Simulation summary

| Formula | Space group | System | lab value | Functional | Remark | Volume [Å³ per atom] |
|---|---|---|---|---|---|---|
| Ne | Fm-3m | - | - | HSE06+D3 | doubtful: two programs disagree under rVV10 | 18 |
| Bi3NbO7 | C2221 | - | - | CHGNet 0.3.0+D3(BJ) (machine-learned potential) | - | 15 |
| SiBr4 | I-43m | at 1 GPa | SiBr4 (P21/c) at ambient pressure: volume = 33.91 Å³/atom (147 K, diffraction) | HSE06+D3 | - | 36 |
| HfV2C2 | R-3m | - | - | MACE-MPA-0 (machine-learned potential) | - | 12 |
| V₄CrS₄ | I4/m, no. 87 | - | - | PBEsol | - | 13 |
| ZrP₂O₆H₂ | P3̄m1, no. 164 | - | volume = 12.89 Å³/atom (diffraction) | rev-vdW-DF2 | - | 13 |
| Ni₅GaP | P4/mmm, no. 123 | +0.8% biaxial strain parallel to (100) | - | r²SCAN+rVV10 | - | 11 |
| Sc₆YGaN₈ | C2, no. 5 | - | - | r2SCAN | - | 12 |
| Rb₂CaMgSb₂ | P4̄m2, no. 115 | uniaxial strain ∥ [001]: +1% | - | HSE06 | - | 38 |
| Hf₃Zr₃VBi₂ | P6̄2m, no. 189 | - | - | PBEsol | - | 22 |
| V₃Al | Pm3̄n, no. 223 | - | - | PET-MAD-S 1.6 (machine-learned potential) | - | 14 |
| Rb₂MgIBr₃ | Immm, no. 71 | under 6 GPa | - | PET-MAD-S 1.6+D3(BJ) (machine-learned potential) | - | 30 |
| K₂TaAlO₆ | Fm3̄m, no. 225 | - | - | HSE06 | - | 12 |
| V₂MoAl | P4₂/mmc, no. 131 | uniaxial strain ∥ [110]: -1% | - | MACE-MPA-0 (machine-learned potential) | - | 14 |
| BaAl₂O₄ | P6₃22, no. 182 | - | volume = 14.82 Å³/atom (diffraction) | optPBE-vdW | - | 15 |
| Hf4ZrTi3O4 | Cm | - | - | PBEsol | - | 14 |
| PdPtB | Pmn2₁, no. 31 | - | - | PET-MAD-S 1.6 (machine-learned potential) | - | 13 |
| TaTiW₄ | C2/m, no. 12 | - | - | PET-MAD-S 1.6 (machine-learned potential) | - | 16 |
| α-V2O5 | Pmmn | - | volume = 12.65 Å³/atom (diffraction) | HSE06+D3 | - | 13 |
| Mg2SnZnO4 | P2/m | at 8 GPa | - | PBEsol | - | 11 |
| C₂H₄FNS | P1̄, no. 2 | under 2 GPa | - | r²SCAN+D3(BJ) | - | 10 |
| Ti | Fd3̄m, no. 227 | - | Ti (P63/mmc): volume = 17.66 Å³/atom (diffraction) | r2SCAN | - | 18 |
| CaTaNO2 | P4/mmm | - | - | SevenNet-l3i5 (machine-learned potential) | - | 13 |
| GaCl₃ | P1̄, no. 2 | under 2 GPa | GaCl3 (C2/m) at ambient pressure: volume = 29.31 Å³/atom (diffraction) | MACE-MPA-0+D3(BJ) (machine-learned potential) | - | 24 |
| Ni₄B | R3̄m, no. 166 | - | - | SevenNet-0 (machine-learned potential) | - | 10 |
| Cd₄SnSe₅ | I4/mmm, no. 139 | uniaxial strain ∥ [110]: +0.75% | - | BEEF-vdW | - | 25 |
| Al₂Te₃ | I4₁md, no. 109 | uniaxial strain ∥ [110]: +1.2% | - | SG4 | - | 34 |
| ScTe₂ | Immm, no. 71 | uniaxial strain ∥ [010]: +1.5% | - | PBEsol | - | 26 |
| In6AlP5Sb2 | R3m | - | - | r2SCAN | - | 27 |
| Mg₆Te₅Se | C2/m, no. 12 | uniaxial strain ∥ [010]: -2.4% | - | r2SCAN | - | 25 |
| Ti₃NbRu₃Co | Amm2, no. 38 | - | - | MACE-MPA-0 (machine-learned potential) | - | 15 |
| WPt₅Pd₂ | Fmmm, no. 69 | - | - | PBEsol | - | 15 |